{"compound": "K₂ZnSiSe₄", "space_group": "I4̄", "method": "PBE+D3(BJ)+U", "harmonic mean of the directional hole effective masses [m_e]": 0.766}
{"compound": "As₄O₃S₃", "space_group": "C2", "method": "r2SCAN+D3(BJ)-ATM", "conduction-band effective mass [m_e]": 0.59}
{"compound": "FePtPdNi", "space_group": "Pmmm", "method": "DFT-PBEsol", "D(E) averaged from about 0.2 eV below to about 0.2 eV above EF [states/eV per atom]": 0.886, "⟨vF⟩ [10⁵ m/s]": 3.210, "spin polarization near the Fermi level [%]": -53.87, "largest on-site spin moment [μ_B]": 3.123}
{"compound": "In₈Te₃Se₃S₂", "space_group": "Pm", "method": "PET-OMAD-S+D3(BJ) (machine-learned potential)", "volume per atom [A^3/atom]": 29}
{"compound": "Zr₆NiTe₂", "space_group": "P6̄2m", "system": "+2.4% biaxial strain in the (0001) plane", "method": "DFT-PBEsol", "remark": "doubtful", "maximum first-shell Zr–neighbour separation r_max [angstrom]": 3.302}
{"compound": "HfZr₃O₈", "space_group": "Amm2", "system": "at 15 GPa", "method": "DFT-PBE", "calculated direct gap Eg,dir [eV]": 4.263}
{"compound": "zinc metasilicate", "space_group": "C2/m", "system": "-2.4% biaxial strain in the (010) plane", "experiment": "unstrained ZnSiO3 (C2/c): volume = 11.05 Å³/atom (diffraction)", "method": "vdW-DF2", "volume per atom [A^3/atom]": 10}
{"compound": "Si₅CGe₄", "space_group": "Imm2", "system": "+1.5% biaxial strain in the (001) plane, other dimensions held", "method": "GFN1-xTB (tight binding)", "remark": "without LO-TO splitting", "ω_max(Γ) [1/cm]": 587}